HfRhPtAu (space group Pmmm) by DFT-LDA (remark: without LO-TO splitting) -> top zone-centre optical mode 212 1/cm
PbC2N2S2 (space group P-1) by r2SCAN+rVV10 (remark: without LO-TO splitting) -> top zone-centre optical mode 2100 1/cm; vs expt.: PbC2N2S2 (C2/c): highest zone-centre phonon = 2034 cm⁻¹ (powder, 295 K, Raman)
CsCl-type CoSi (space group Pm-3m), -1.5% biaxial strain in the (001) plane by HSE (remark: without LO-TO splitting) -> top zone-centre optical mode 292 1/cm; vs expt.: unstrained CoSi (B20 cubic, P213): highest zone-centre phonon = 423.4 cm⁻¹ (single crystal, 40 K, inelastic neutron scattering)
TiTaCoAl5 (space group P4/mmm) by HSE (remark: not the ground state; without LO-TO splitting) -> top zone-centre optical mode 355 1/cm
BaMgAu$_2$V$_2$O$_8$ (space group P$\bar{3}$) by r2SCAN+D3(BJ)-ATM (remark: without LO-TO splitting) -> top zone-centre optical mode 885 1/cm
Ta$_2$Si$_3$C$_4$Ge (space group R3m), under 6 GPa by r²SCAN (remark: without LO-TO splitting) -> top zone-centre optical mode 825 1/cm
ScSnTe3 (space group P-31m) by r2SCAN+D3(BJ) (remark: without LO-TO splitting) -> top zone-centre optical mode 235 1/cm
Ba$_2$HfS$_2$Se$_2$ (space group I4/mmm), +2.4% biaxial (001) strain at constant perpendicular cell length by GGA-PBEsol (remark: without LO-TO splitting) -> top zone-centre optical mode 306 1/cm
Fr$_2$WOCl$_5$ (space group I4mm), (001) biaxial strain, ε = +3% by GGA-PBEsol (remark: without LO-TO splitting) -> top zone-centre optical mode 953 1/cm
BeCd$_3$Te$_3$Se (space group R3m) by r²SCAN (remark: without LO-TO splitting) -> top zone-centre optical mode 400 1/cm
ZrVNbN3 (space group P3m1) by GGA-PBEsol (remark: without LO-TO splitting) -> top zone-centre optical mode 572 1/cm
Ti$_2$Ni$_3$Al (space group P4/mmm) by PET-OMat-S (machine-learned potential) (remark: without LO-TO splitting) -> top zone-centre optical mode 310 1/cm
Ag2ZnTiS4 (space group I-4) by GGA-PBEsol (remark: without LO-TO splitting) -> top zone-centre optical mode 403 1/cm
TiGeO$_4$ (space group Cmmm), under 15 GPa by GGA-PBEsol (remark: without LO-TO splitting) -> top zone-centre optical mode 872 1/cm
BaO (barium oxide) (space group P6$_3$/mmc) by HSE (remark: without LO-TO splitting) -> top zone-centre optical mode 251 1/cm; vs expt.: BaO (Fm-3m): highest zone-centre phonon = 146 cm⁻¹ (infrared TO mode)
LiGaSeS (space group I212121), +1.5% biaxial strain in the (001) plane by CHGNet 0.3.0 (machine-learned potential) (remark: without LO-TO splitting) -> top zone-centre optical mode 266 1/cm
Ca$_3$Cd$_2$ (space group P$\bar{3}$m1) by GGA-PBEsol (remark: without LO-TO splitting) -> top zone-centre optical mode 179 1/cm
In2HfN3 (space group P-3m1) by GGA-PBEsol (remark: without LO-TO splitting) -> top zone-centre optical mode 390 1/cm
TiTa$_2$Mn (space group P4/mmm) by SevenNet-l3i5 (machine-learned potential) (remark: without LO-TO splitting) -> top zone-centre optical mode 209 1/cm
Ag$_2$TiF$_6$ (silver hexafluorotitanate) (space group P$\bar{3}$1m) by HSE (remark: without LO-TO splitting) -> top zone-centre optical mode 608 1/cm
MgAl$_2$GeN$_4$ (space group I$\bar{4}$2m) by r²SCAN (remark: without LO-TO splitting) -> top zone-centre optical mode 735 1/cm
AlSCl (space group P3m1), +1% strain applied along the [1$\bar{1}$00] axis by DFT-LDA (remark: without LO-TO splitting) -> top zone-centre optical mode 576 1/cm
Heusler Co$_2$FeSi, -2.4% strain applied along the [001] axis by MACE-MPA-0 (machine-learned potential) (remark: without LO-TO splitting) -> top zone-centre optical mode 297 1/cm
Cd$_2$HgZnTe$_4$ (space group P$\bar{4}$m2) by PET-MAD-S 1.6 (machine-learned potential) (remark: without LO-TO splitting) -> top zone-centre optical mode 174 1/cm